Computed values

With rev-vdW-DF2, we obtain for KNbO3 (Pm-3m) (-2.4% uniaxial strain along [111], other dimensions held) (remark: doubtful) an orientationally averaged effective hole mass (harmonic average) of 1.449 m_0.

Calculations on Nb2MoReS8 (Pmm2, #25) (uniaxial [100] strain of +0.8%) with GFN1-xTB (tight binding) yield a cell volume per atom of 16 Å³ per atom.

With LAK, we obtain for ordered Ta0.5Nb0.5Ru (I4/mmm, #139) a cell volume per atom of 17 Å³ per atom.

With MACE-MPA-0 (machine-learned potential), we obtain for ordered PtGe0.5Si0.5 (Pmc21, #26) (under biaxial strain of +3% in the (001) plane) a cell volume per atom of 16 Å³ per atom.

Calculations on Mg4HfZrO8 (C2/m) (on the lattice of Mg4HfTiO8) with DFT-PBEsol yield an electron effective mass of 1.00 m_0.

Calculations on Pb4SnS3Se2 (I4mm, #107) (uniaxial [100] strain of -0.5%) with PET-OMat-S (machine-learned potential) yield an energy difference ΔE with respect to the unstrained lattice of 0.084 meV atom⁻¹ and a σ_uniaxial (tensile > 0) of -0.209 GPa.

When unstrained CuGaTe2 (chalcopyrite, I-42d) is measured, the band gap is 1.23 eV. With PBE0, we obtain for chalcopyrite copper gallium telluride (I-42d, #122) (under biaxial strain of +0.8% in the (001) plane) a computed energy gap of 1.7 eV.

In experiments on Co (Fm-3m), the volume is 11.13 Å³/atom (diffraction). Calculations on cobalt (Fm-3m, #225) with DFT-PBEsol yield a cell volume per atom of 10 Å³ per atom.